Computed values

Formula, Space group, System, Theory, Remark, Result, measured
SiH, P-3m1, -, MN12-SX, -, computed band gap 2.55 eV, -
ordered Sn0.125Ge0.625Si0.25, Cmm2, under biaxial strain of +4.5% in the (001) plane, DFT-PBEsol, -, lowest optical phonon at the zone centre (negative if imaginary) 67.90 cm⁻¹, -
ordered Sr0.8Ba0.2S, I4/mmm, -, AM05, -, volume 28.0 Å³/atom, -
InAl2Te3, C2/m, -, r2SCAN+D3(BJ), without LO-TO splitting, highest zone-center phonon 423 cm-1, -
LaCu2Zn2B, P4/mmm, -, DFT-HSE06, -, volume 16.1 Å³/atom, -
Sn3SSe2Te3, P3m1, lattice parameters set to Pt3SSe2Te3 values, mBEEF, doubtful, density of states within about 0.2 eV of the Fermi level 0.375 states/eV per atom, -
MgCd5Zn4Sn2, I4/mmm, -, PET-OMAD-S (machine-learned potential), -, elastic Debye temperature 163.8 K, -
Ta2Ru2NiCo3, C2/m, -, DFT-PBEsol, -, volume 12.6 Å³/atom, -
Li2TeI3Br3, Cm, -, SCAN, doubtful: it includes the strain energy of another functional's geometry, energy of mixing from Li2TeI6 and Li2TeBr6 in the P-31m structure 6.468 meV/atom, -
In3YSb2S6, Cm, -, DFT-PBEsol, doubtful, electron effective mass 0.42 m_e, -
NaCdCl3, Pm-3m, -, WC, -, volume 26.9 Å³/atom, -
Nb2GeC MAX phase, -, -, optB88-vdW, -, lowest optical phonon at the zone centre (negative if imaginary) 109.3 cm⁻¹, -
HfAuLi2, F-43m, lattice parameters set to HfAuZn2 values, DFT-HSE06, -, lowest optical phonon at the zone centre (negative if imaginary) 111.9 cm⁻¹, -
CaMgO2, P4/nmm, -, DFT-HSE06, -, computed smallest direct gap 4.603 eV, -
Hf2CSb, P63/mmc, -, DFT-HSE06, without LO-TO splitting, highest zone-center phonon 574 cm-1, -
TiIrRuSn, I-4m2, -, AM05, -, formation energy -0.56 eV/atom, -
InGa4P4Sb, R3m, +4.5% shear strain between [11-20] and [1-100], DFT-r2SCAN, -, mean distance to the nearest neighbour 2.390 Å; shortest distance from Ga to its first shell of neighbours 2.345 Å; longest distance from Ga to its first shell of neighbours 2.558 Å, -
chalcopyrite CuBS2, -, under biaxial strain of +0.75% in the (100) plane, DFT-PBEsol, -, computed band gap 1.67 eV, "CuBS2 (I-42d): optical gap = 3.61 eV (at an unstated temperature, by diffuse reflectance, on a powder)"
Pb2CdSeSTe, Cm, -, DFT-r2SCAN, -, density 7.577 g/cm³; mean distance to the nearest neighbour 2.943 Å; lattice constant a 22.32 Å; lattice constant b 4.288 Å; lattice constant c 7.433 Å; β of the conventional cell 109.4 °, -
In3Al3P5Sb, Cm, -, DFT-r2SCAN, -, electron effective mass 0.19 m_e, -
ordered GeAs0.75P0.25, I4mm, -, DFT (LDA), -, density of states within about 0.4 eV of the Fermi level 0.260 states/eV per atom; energy of mixing from GeP and GeAs in the I4mm structure 9.773 meV/atom, -
SrGaAs, P3m1, -, TASK, doubtful, electron effective mass 0.32 m_e, -
V3Ta2WC6, P4mm, -, DFT-PBEsol, -, lowest optical phonon at the zone centre (negative if imaginary) 79.57 cm⁻¹, -
TlAsF6, R-3, -, DFT-r2SCAN, -, lowest optical phonon at the zone centre (negative if imaginary) 46.42 cm⁻¹; mean electronic relative permittivity 2.368; long-wavelength refractive index (mean over directions) 1.539; birefringence (extraordinary less ordinary index) 0.022, -